compound; symmetry; system; method; remark; atomic volume [Å³ per atom]; experiment
cubic Zr₄IrRh₃As₄; No. 215; -; GGA-PBEsol; -; 18.4; -
trigonal Mg₃Cd₂HgSe₆; No. 156; -; r²SCAN; -; 27.7; -
orthorhombic Mg₃HfTi₂Ag₆; No. 65; uniaxially strained by +2% along [100]; MACE-MPA-0 (machine-learned potential); doubtful: it relaxed to a cell whose proportions differ from the given one's by over 8%; 18.5; -
tetragonal CuNiO₂; No. 98; biaxially strained by +2% in the (100) plane; r²SCAN; -; 10.3; -
BaCdTiSe4; P21/m; +2% biaxial strain in the (100) plane; MACE-MPA-0 (machine-learned potential); doubtful: it relaxed to a cell whose proportions differ from the given one's by over 8%; 33.4; -
Sc3NiZn2; P-3m1; -; GGA-PBEsol; -; 17.0; -
tetragonal NaCuIn₂Se₄; No. 121; -; r²SCAN; -; 27.2; -
tetragonal TiPd₂; No. 139; uniaxially strained by -1.5% along [100]; GGA-PBEsol; -; 14.9; -
hexagonal Mn₃Se₄; No. 176; AFM, alternating (0001) planes; r²SCAN; -; 22.7; -
tetragonal MgY₂Ag; No. 99; -; GGA-PBEsol; -; 24.5; -
rhombohedral TaNb₂WC₄; No. 160; -; OFR2; -; 10.9; -
tetragonal Ba₅Bi₂OSe; No. 123; -; MACE-MPA-0 (machine-learned potential); -; 39.1; -
monoclinic C₄H₄N₈; No. 14; under 1 GPa pressure; PET-MAD-S 1.6+D3(BJ) (machine-learned potential); -; 9.5; C4H4N8 (P21/c) at ambient pressure: volume 10.39 Å³/atom (93 K, diffraction)
tetragonal Zr₂Nb₂Ta₄SiGe₃; No. 107; uniaxially strained by +0.8% along [001]; GGA-PBEsol; -; 17.5; -
Au6Ga; R-3; at 5 GPa; r²SCAN; -; 16.9; -
orthorhombic Au₅Al₃; No. 65; -; HSE12s+SOC; -; 16.3; -
Pb4CdS2Te3; Cm; at 4 GPa; GGA-PBEsol; -; 26.8; -
rhombohedral ZrSi₄C₅; No. 160; -; GGA-PBEsol; -; 11.4; -
tetragonal Rb₄HfS₄; No. 121; under 4 GPa pressure; PET-OMat-S (machine-learned potential); -; 33.7; -
cubic ReFeRhGe; No. 216; -; WC; -; 13.6; -
tetragonal ScFe₂Ga₄; No. 139; under 6 GPa pressure; MACE-MPA-0 (machine-learned potential); -; 14.0; -
tetragonal Ca₂Ni₄AgP₃; No. 115; -; r²SCAN+rVV10; -; 14.9; -
Co2PtPd; P4/mmm; +1% uniaxial strain along [001]; LDA; -; 12.5; -
rhombohedral NaBrF₂; No. 166; under 10 GPa pressure; GGA-PBEsol; -; 14.6; -
tetragonal Rb₂ZnSnTe₄; No. 121; uniaxially strained by -0.5% along [001]; HSE06; -; 36.2; -
kesterite CdCu₂GeSe₄; -; -; PET-OMat-S (machine-learned potential); -; 24.0; -
tetragonal Ba₂CaCu₂Tl₂O₈; No. 139; uniaxially strained by +0.8% along [100]; PET-MAD-S 1.6 (machine-learned potential); -; 14.8; unstrained Ba2CaCu2Tl2O8 (I4/mmm): volume 14.52 Å³/atom (diffraction)
tetragonal Hf₅Sb₄; No. 87; -; r²SCAN; -; 25.3; -
dry ice (CO₂); -; under 0.5 GPa pressure; rev-vdW-DF2; -; 13.6; CO2 (Pa-3) at ambient pressure: volume 14.82 Å³/atom (150 K, diffraction)
trigonal InGa₃Al₄N₈; No. 156; uniaxially strained by +0.75% along [0001]; r²SCAN; -; 11.4; -
monoclinic Al₅GaNP₃As₂; No. 6; -; GGA-PBEsol; -; 19.2; -
rhombohedral CoPd₅; No. 155; under 3 GPa pressure; LDA; -; 13.5; -